DFT results

Nb8Sn (Fmmm) | r2SCAN+D3(BJ) | V/N 18 A^3/atom
Au3NbS3Te (R3m, no. 160) | PBEsol | V/N 26 A^3/atom
Li2CdSnBr6 (R3, no. 146), ε_biax = +1.5% in the (10-10) plane | MACE-MPA-0 (machine-learned potential) | V/N 29 A^3/atom
scheelite-type CaMoO4 (I4_1/a, no. 88) | HSE06 | V/N 13 A^3/atom [experimental value: volume = 12.99 Å³/atom (298 K, diffraction)]
Ag2MgGeSeTe3 (Cm, no. 8) | r2SCAN | V/N 30 A^3/atom
Pb2HgZnTe4 (Pmm2) | r2SCAN+rVV10 (remark: doubtful: it relaxed to a cell whose proportions differ from the given one's by over 8%) | V/N 37 A^3/atom
Hf5NbPd2 (I4/mmm) | r2SCAN | V/N 19 A^3/atom
WPt2Cu (P4/mmm, no. 123) | HISS+SOC | V/N 14 A^3/atom
In3Al2P2Sb3 (R3m, no. 160) | HSEsol | V/N 28 A^3/atom
La2Rh3Au (R-3m, no. 166) | MACE-MPA-0 (machine-learned potential) | V/N 20 A^3/atom
Hg2STe (P-4m2), +1% biaxial strain in the (001) plane | SCAN+rVV10 | V/N 30 A^3/atom
Mg3STe2 (Imm2) | PBEsol | V/N 29 A^3/atom
InGaGe2O7 (Imma) | PBEsol | V/N 10 A^3/atom
Ca3PBr3 (Pm-3m, no. 221) | PET-OMat-S (machine-learned potential) | V/N 29 A^3/atom
HgSnSTe (C2/m, no. 12) | r2SCAN | V/N 27 A^3/atom
Ta5VSe4 (Cmmm) | r2SCAN+rVV10 | V/N 19 A^3/atom